DFT results

* thortveitite-type scandium pyrosilicate: PET-OMAD-S (machine-learned potential) volume 11 Å³/atom; vs observed: volume 11.47 Å³/atom (diffraction)
* PtZn2Al in P63/mmc: DFT (r2SCAN) resistivity from phonons at 300 K (in the basal plane) 7.446 μΩ cm, resistivity from phonons at 300 K (along c) 17.64 μΩ cm, electron-phonon coupling constant λ 0.314, electrons' mean free path at 300 K 15.44 nm
* Ba2N2Br in C2/c, #15, ε_[100] = -1.6%, uniaxial: HISS volume 25 Å³/atom
* In3AsSeS in C2, #5: DFT (LDA) density of states within about 0.4 eV of the Fermi level 0.275 states/eV per atom
* Pt5Mn in Cmmm, #65: PBEsol+DMFT largest lasting moment of a d shell in the paramagnet 3.980 μB, largest instantaneous moment of a d shell 4.082 μB
* InBiS3 in P21/m, #11: DFT (r2SCAN) volume 26 Å³/atom
* ZrBaN2 in P4/nmm, #129: DFT (LDA) formation energy -1.6 eV/atom
* Mn2Cd3SeTe4 in I-4m2, #119, in the Cd3Zn2SeTe4 lattice: DFT (r2SCAN) lowest optical phonon at the zone centre (negative if imaginary) 26.56 cm⁻¹
* Ge3Si2C3 in Fmm2, #42: hybrid DFT (HSE06) volume 13 Å³/atom
* thallium(I) hexafluoroarsenate in R-3, #148, -3% biaxial strain parallel to (11-20): DFT (PBEsol) volume 15 Å³/atom
* Al2V3HfC2 in P3m1, #156: vdW-DF-cx volume 13 Å³/atom
* zirconium monosulfide in P4/nmm, #129, +2% biaxial strain parallel to (001): LDA (VWN) density of states within about 0.2 eV of the Fermi level 0.704 states/eV per atom
* In3AlAs3Sb in R3m: PET-MAD-S 1.6 (machine-learned potential) (remark: without LO-TO splitting) highest zone-center phonon frequency 324 cm-1
* MgRb2CsBr5 in Immm, #71, +1.5% (100) biaxial strain, out-of-plane dimension fixed: hybrid DFT (HSE06) calculated smallest direct gap 4.932 eV
* Au4PtBa in Cmmm, #65: DFT (r2SCAN) density 14.41 g/cm³, mean distance to the nearest neighbour 2.866 Å, lattice constant a 5.809 Å, lattice constant b 9.849 Å, lattice constant c 4.513 Å, mean distance from Pt to its 6 nearest neighbours 2.784 Å
* Ga2AgPt2 in P-3m1, #164: hybrid DFT (HSE06) lowest optical phonon at the zone centre (negative if imaginary) 70.21 cm⁻¹